{"compound": "tetragonal Sr6Si2NH", "space_group": "I4/m", "system": "gap: HSE06, wavelength: 589, thickness: 500", "method": "r2SCAN with independent particles and HSE06's gap", "electronic permittivity by independent particles": 11.13}
{"compound": "Cs2O2", "space_group": "Immm", "method": "HSE06", "computed band gap [eV]": 3.23}
{"compound": "ThCr2Si2-type BaCu2S2", "method": "r2SCAN+rVV10", "static dielectric constant": 21.2}
{"compound": "tetragonal K3Mg2Cl7", "space_group": "I4/mmm", "method": "r2SCAN+rVV10", "magnetic moment [μB per atom]": 0.00}
{"compound": "BaTaNbO6", "space_group": "P2", "method": "r2SCAN", "density [g/cm³]": 6.67, "energy above competing phases [meV/atom]": 17, "cohesive energy [eV/atom]": 6.90}
{"compound": "rhombohedral ScTiN2", "space_group": "R-3m", "method": "r2SCAN, for the best-conducting or the mean polarisation", "energy of the lowest plasmon for the best-conducting or the mean polarisation [eV]": 2.07}
{"compound": "triclinic La2ZnSi3O10", "space_group": "P-1", "method": "r2SCAN", "density [g/cm³]": 5.22, "energy above competing phases [meV/atom]": 92, "cohesive energy [eV/atom]": 6.32}
{"compound": "RbIO4", "space_group": "I41/a", "method": "BSE on r2SCAN", "linear dichroism of the O K edge [Mb]": 0.366, "depth of the O K edge's first peak under the conduction band by the Bethe-Salpeter equation [eV]": 3.8}
{"compound": "defect chalcopyrite CdGa2Se4", "method": "r2SCAN+rVV10", "static dielectric constant": 9.8, "measured": "static permittivity = 8.2 (along c)"}
{"compound": "TiSb2", "space_group": "I4/mcm", "method": "r2SCAN", "volume [Å³ per atom]": 21.7, "measured": "volume = 21.42 Å³/atom (293 K, diffraction)"}
{"compound": "cubic MoSBr", "space_group": "F-43m", "method": "HSE06", "computed band gap [eV]": 1.84}
{"compound": "L12 LuAl3", "space_group": "Pm-3m", "method": "r2SCAN", "phonon-limited resistivity at 300 K along the best direction in r2SCAN [μΩ cm]": 6.98, "ratio of the highest to the lowest resistivity by direction in r2SCAN": 1, "phonon-limited resistivity at 77 K by Ziman's formula [μΩ cm]": 0.75, "rise of the phonon-limited resistivity with temperature at 300 K in r2SCAN [% per K]": 0.39, "Drude lifetime of the electrons at 300 K in r2SCAN [fs]": 18.2, "plasma energy in r2SCAN [eV]": 6.21}